Computed values

Cs2Ge2Cl3Br3 (Cm) (at p = 1 GPa) was studied in HSE06@PBE, where its computed smallest direct gap equals 0.939 eV.
PtAgCuNi (Pmmm) was studied in PET-OMat-S (machine-learned potential), where its volume equals 13.9 Å³ per atom.
HgZnS2 (Cm) (-0.75% biaxial strain in the (010) plane) was studied in PBEsol, where its computed band gap equals 0.52 eV.
Within HSE06@PBE, Ga6P5As (P3m1) ((0001) plane strained biaxially by +2%, remaining dimensions unchanged) is found to have a computed smallest direct gap of 1.394 eV.
hawleyite (CdS) was studied in HSE06, where its computed band gap equals 1.89 eV. Experiment gives it a band gap of 2.4 eV (sphalerite).
CuNi3Sn2Bi (Cm) (+2% uniaxial deformation along [001], cell otherwise fixed) was studied in PET-OMat-S (machine-learned potential), where its energy relative to the unstrained cell equals 2.841 meV/atom and its uniaxial stress, positive in tension equals 2.490 GPa.
BiSbSeTe2 (R3m) (at p = 3 GPa) was studied in HSE06@PBE (remark: doubtful: the gap is so narrow that the bands may be crossed or inverted), where its computed smallest direct gap equals 0.039 eV.
Within PBE, AlB2-type YB2 (P6/mmm) is found to have a computed band gap of 0.00 eV. Experimentally, YB2 (P6/mmm) has a band gap of 0 eV (metallic, no gap).
Ba4PbHf5O15 (P4/mmm) was studied in WC (remark: doubtful: it includes the strain energy of another functional's geometry), where its formation energy equals -3.23 eV per atom.
Within PET-OMat-S+D3(BJ) (machine-learned potential), MoSeTe (P-6m2) (P-6m2 order with 7% unlike pairs) is found to have an energy relative to the P-6m2 order with 0% unlike pairs of -1.676 meV/atom.
In3AsSb2 (Imm2) was studied in PBE+rVV10L, where its volume equals 33.5 Å³ per atom.
δ3-MoN (ε_biax = -0.8% in the (0001) plane) was studied in PBEsol, where its volume equals 9.7 Å³ per atom. In the lab, unstrained MoN (P63mc) shows a volume of 10.01 Å³/atom (diffraction).